Computed values

According to PET-OMAD-S (machine-learned potential), the (100) surface of BaHfWN4 [P21/m] (10.8 Å film) has a surface energy of 0.99 J/m².

At the optB88-vdW level, LaNbO4 [I41/a] shows a volume of 14.3 Å³ per atom. Measurements on LaNbO4 (C2/c) find a volume of 13.95 Å³/atom (diffraction).

According to N12-SX, AgCu2 [Fd-3m] has a density of states within about 0.4 eV of the Fermi level of 0.253 states/eV per atom.

At the PBEsol level, LiCuHPS4 [P1] shows a bulk modulus of 32 GPa.

According to r2SCAN+rVV10, NiCu5In2 [P4/mmm] has a density of states within about 0.4 eV of the Fermi level of 0.369 states/eV per atom.

According to PBEsol, the (10-10) Mg2Pd3Sn surface [P-3m1] (15.6 Å slab) has a density of states within about 0.2 eV of the Fermi level of 0.386 states/eV per atom.

According to r2SCAN+rVV10, the (110) Co3Ga2Al surface [P4/mmm] (6.0 Å slab) has a work function of 4.95 eV.

At the PBEsol level, V_In⁰ in La3Pd2CuIn3 [P31m] (vs. pure elements, 27 atoms/cell) shows a formation energy of 1.95 eV.

At the LDA level, the (111) CdO surface [Pm-3n] (5.4 Å slab) shows an ionization energy of 6.08 eV.

According to r2SCAN, NbMnFeAl [F-43m] has a density of states within about 0.4 eV of the Fermi level of 0.549 states/eV per atom, a spin polarisation near the Fermi level of -18.08 % and a largest spin moment on one atom of 3.435 μB.

At the vdW-DF-cx level, the (001) K2HgSnSe4 surface [I-42m] (10.4 Å slab) (remark: doubtful: it includes the strain energy of another functional's geometry) shows a surface energy of 0.69 J/m².

According to PBEsol, the (100) surface of RbMoPO5Cl [P4/nmm] (9.7 Å film) has an electron affinity of 4.54 eV.

According to EAM (force field), the (010) FePd2Ni6 surface [C2/m] (5.3 Å slab) has a surface energy of 1.71 J/m².

According to MACE-MPA-0 (machine-learned potential), Hf4Pd2Ag3Au3 [I4mm] has a formation energy of -0.47 eV per atom.

According to MS0, the (100) Fr2SnI4 surface [I4/mmm] (12.3 Å slab) has an electron affinity of 3.30 eV.

According to HSE06, Rb2TeSe2 [Cmc21] has a theoretical band gap of 1.56 eV.

At the LDA level, the (10-10) TiTaC2 surface [P-3m1] (8.9 Å slab) shows a work function of 4.40 eV.

At the r2SCAN+D3(BJ)-ATM level, In_P⁰ (site 2 of 3) in ordered InP0.5Sb0.5 [Pm] (cell size N_atoms = 24) shows a theoretical gap between filled and empty levels of 0.000 eV.

At the TPSS level, LiBa2Sr2B3N6 [Fmmm] shows a theoretical band gap of 2.31 eV.

At the HSE06 level, Ca4PdIn [C2/c] shows a density of states within about 0.4 eV of the Fermi level of 0.517 states/eV per atom.

According to r2SCAN, the (100) Au3InSb2 surface [I4/mmm] (7.9 Å slab) has a surface energy of 0.69 J/m².

At the PBEsol level, the (001) surface of Ba5Sb4 [Cmce] (13.5 Å film) shows an ionization energy of 2.62 eV.

According to HSE12, the (11-20) LiO surface [P-6m2] (7.8 Å slab) has an electron affinity of 1.02 eV.

At the HSE06 level, Mg_Na (5-fold site) in Na2MnP2O7 [P-1] (1 out of 8) shows a substitution energy of 1.68 eV.